Compound; Space group; experiment; Method; Average volume per atom [Å3/atom]
HgZnTe2 (mercury zinc telluride); P3m1; -; PET-MAD-S 1.6 (machine-learned potential); 32
ZrTi3O8 (zirconium titanium oxide); I-42m; -; SevenNet-0 (machine-learned potential); 11
tetragonal sodium metatantalate; P4/mbm; NaTaO3 (Pnma): volume = 12.54 Å³/atom (diffraction); DFT-PBE; 12
lithium metatantalate (LiTaO3); Cmcm; LiTaO3 (R3c): volume = 10.56 Å³/atom (diffraction); MACE-MPA-0+D3(BJ) (machine-learned potential); 14
GdY2N3 (gadolinium yttrium nitride); P-3m1; -; DFT-PBEsol; 15
TiNb2N3 (titanium niobium nitride); Cmcm; -; PET-OMAD-S (machine-learned potential); 10
hcp Li; P63/mmc; volume = 21.34 Å³/atom (78 K, diffraction); DFT (LDA); 19
ScAlN2 (scandium aluminum nitride); Pmmn; -; DFT-PBEsol; 10